DFT results

| Compound | Space group | Case | Method | Result | experiment |
|---|---|---|---|---|---|
| VGaF<sub>3</sub> | Pm-3m | - | r2SCAN+rVV10 | largest spin moment on one atom 2.362 μB | - |
| LaCoNb<sub>2</sub>O<sub>7</sub>Br | P4/mmm | - | HSE06 hybrid DFT | largest spin moment on one atom 2.698 μB | - |
| Cs<sub>4</sub>RbKAs<sub>2</sub> | P-62m | - | PET-OMat-S (machine-learned potential) | elastic constant C44 3.94 GPa; Poisson's ratio (Hill average) 0.384; longitudinal speed of sound in a polycrystal 1.908 km/s; transverse speed of sound in a polycrystal 0.828 km/s; elastic Debye temperature 76.78 K | - |
| MnCo<sub>2</sub>Sn | Fm-3m | (111) plane strained biaxially by +1% | DFT (PBEsol) | volume 13.0 Å³ per atom | unstrained MnCo2Sn (Fm-3m): volume 13.57 Å³/atom (diffraction) |